Computed values

1. Cr7Zn6Ge2 (space group Fd-3m): DFT (PBE) lattice constant a 12.11 Å
2. ordered PbS₀.₅Se₀.₅ (space group C2/m, monoclinic): DFT (PBE) calculated lowest direct bandgap 0.300 eV; vs experiment: PbS0.5Se0.5 (alloy, Fm-3m): band gap 0.33 eV (300 K)
3. TiTaCo6 (space group P4/mmm), +2.4% uniaxial strain along [100]: SCAN density of states within about 0.2 eV of the Fermi energy 0.692 states/eV per atom
4. GaNbO₆Sr₂ (space group P4/mmm, tetragonal), +1.2% shear deformation between [100] and [001]: MS2 calculated lowest direct bandgap 1.696 eV; vs experiment: unstrained GaNbO6Sr2 (I4/m): band gap 3.8 eV (powder, diffuse reflectance)